[r2SCAN] CaPr2Pt2 (R-3) (remark: 4f levels left out): calculated band gap = 0.00 eV
[HSE06] CCsNaO3 (#20): calculated band gap = 5.38 eV
[r2SCAN] Ir2Sc (#194): calculated band gap = 0.00 eV; vs lab value: Ir2Sc (Fd-3m): band gap 0 eV (a metal, no gap)
[PBEsol] AgInS6Sn2 (#12): calculated band gap = 0.66 eV
[r²SCAN+rVV10] L21 Au2InZr: calculated band gap = 0.00 eV
[HSE06] Tl2UO4 (Cmce): calculated band gap = 3.28 eV
[HSE06] Be2Te5Zn3 (#5): calculated band gap = 2.79 eV; vs lab value: Be2Te5Zn3 (alloy, F-43m): smallest direct gap 2.97 eV (film, doped, 295 K, optical absorption edge)
[HSE06] BeTe4Zn3 (#121): calculated band gap = 2.67 eV